DFT results

[MACE-MPA-0 (machine-learned potential)] Ba2AlTaO6 (barium aluminum tantalate) (P4/mmm, tetragonal) (remark: without LO-TO splitting): top optical phonon = 657 cm-1
[PBE] tetragonal rutile vanadium dioxide, uniaxial strain ∥ [001]: -3.6%: mean transverse strain = 1.026 %
[PBE] Hf3Zr3Ti2O16 (C2), +1% biaxial strain in the (010) plane: energy relative to the unstrained cell = 2.001 meV/atom, mean in-plane stress, positive in tension = 2.987 GPa
[PBE] Au2PbP2 (Cmcm): volume = 21.7 Å³/atom; vs experiment: volume 20.64 Å³/atom (diffraction)
[LDA] LaAgO2 (R-3m, rhombohedral), uniaxial strain ∥ [0001]: +2% (remark: without LO-TO splitting): top optical phonon = 584 cm-1
[PBE] Mg3O2S (P-3m1, trigonal): bulk modulus = 112 GPa
[PBEsol] Ni3Zn3Ge2 (Pm, monoclinic): energy of formation = -0.16 eV/atom
[r²SCAN] Pb4S2SeTe (Pmm2, orthorhombic): mean electron mass = 0.29 m_e
[MACE-MPA-0 (machine-learned potential)] Sc3BiO6 (R3) (remark: without LO-TO splitting): top optical phonon = 606 cm-1
[MACE-MPA-0+D3(BJ) (machine-learned potential)] InGa2As3 (C222, orthorhombic): energy of formation = -0.25 eV/atom
[RPBE] InGaBSb3 (P3m1): density of states within about 0.2 eV of the Fermi level = 0.103 states/eV per atom
[PBE+D3(BJ)] Sn3Se4Te2 (P-3m1, trigonal), +1% biaxial strain parallel to (0001): lattice constant a = 3.942 Å, lattice constant c = 18.11 Å, density = 6.318 g/cm³, mean distance to the nearest neighbour = 2.819 Å, shortest distance from Sn to its first shell of neighbours = 2.756 Å, longest distance from Sn to its first shell of neighbours = 2.934 Å
[HSE06@PBE] BaCdAsF (P4/nmm): computed band gap = 1.65 eV
[LDA] InGaPAs (R3m, rhombohedral): volume = 23.8 Å³/atom
[PBE] Cu3AsS4 (P-43m, cubic): volume = 23.6 Å³/atom; vs experiment: Cu3AsS4 (Pmn21): volume 18.37 Å³/atom (diffraction)
[r²SCAN] TlAlTe2 (I4/mcm): density = 6.305 g/cm³, mean distance to the nearest neighbour = 2.842 Å, lattice constant a = 8.649 Å, lattice constant c = 6.851 Å, mean distance from the Al site to its 4 nearest neighbours = 2.647 Å